{"formula": "PtZn2", "sg": "P-3m1", "case": "on the lattice of PtAu2", "xc": "r²SCAN", "remark": "without LO-TO splitting", "top optical phonon [cm⁻¹]": 131}
{"formula": "monoclinic AlGa₃Sb₄", "sg": "Pm, #6", "xc": "PET-OMat-S+D3(BJ) (machine-learned potential)", "remark": "without LO-TO splitting", "top optical phonon [cm⁻¹]": 316}
{"formula": "rhombohedral ZnAu₃Y₂", "sg": "R3̄m, #166", "xc": "GGA-PBEsol", "remark": "without LO-TO splitting", "top optical phonon [cm⁻¹]": 208}
{"formula": "rhombohedral InScN₂", "sg": "R3̄m, #166", "case": "under 4 GPa", "xc": "GGA-PBEsol", "remark": "without LO-TO splitting", "top optical phonon [cm⁻¹]": 597}
{"formula": "tetragonal PbO₂", "sg": "I4/m, #87", "case": "-4.5% [110] uniaxial strain", "xc": "HSE", "remark": "without LO-TO splitting", "top optical phonon [cm⁻¹]": 662, "measured": "unstrained PbO2 (P42/mnm): highest zone-centre phonon 653 cm⁻¹ (Raman)"}
{"formula": "cubic IrBa₂O₆", "sg": "Fm3̄m, #225", "xc": "MACE-MPA-0 (machine-learned potential)", "remark": "without LO-TO splitting", "top optical phonon [cm⁻¹]": 688}
{"formula": "Hf2VMo2", "sg": "R-3m", "case": "+2.4% uniaxial strain along [11-20]", "xc": "HSE", "remark": "without LO-TO splitting", "top optical phonon [cm⁻¹]": 233}
{"formula": "tetragonal In₃Li", "sg": "I4/mmm, #139", "xc": "r²SCAN", "remark": "without LO-TO splitting", "top optical phonon [cm⁻¹]": 223}
{"formula": "Ca2Zn2SeS3", "sg": "C2", "xc": "GGA-PBEsol", "remark": "without LO-TO splitting", "top optical phonon [cm⁻¹]": 334}
{"formula": "orthorhombic VGe₂", "sg": "Fddd, #70", "xc": "GGA-PBEsol", "remark": "without LO-TO splitting", "top optical phonon [cm⁻¹]": 299}
{"formula": "BaYBS4", "sg": "C2/m", "case": "on the lattice of BaBiBS4", "xc": "GGA-PBEsol", "remark": "without LO-TO splitting", "top optical phonon [cm⁻¹]": 870}
{"formula": "tetragonal In₄PAsN₂", "sg": "P4̄2m, #111", "xc": "r²SCAN", "remark": "without LO-TO splitting", "top optical phonon [cm⁻¹]": 447}
{"formula": "rhombohedral CdSrS₂O₈", "sg": "R3̄, #148", "case": "in the SrMgS₂O₈ lattice", "xc": "GGA-PBEsol", "remark": "without LO-TO splitting", "top optical phonon [cm⁻¹]": 1161}
{"formula": "cubic Al₂Mg₆N", "sg": "Fm3̄m, #225", "case": "in the Mg₆In₂N lattice", "xc": "r²SCAN", "remark": "without LO-TO splitting", "top optical phonon [cm⁻¹]": 443}
{"formula": "tetragonal Hg₂OTe", "sg": "I4̄2d, #122", "xc": "GGA-PBEsol", "remark": "without LO-TO splitting", "top optical phonon [cm⁻¹]": 344}
{"formula": "tetragonal ZnAg₂Au", "sg": "P4/mmm, #123", "xc": "PET-OMat-S (machine-learned potential)", "remark": "without LO-TO splitting", "top optical phonon [cm⁻¹]": 161}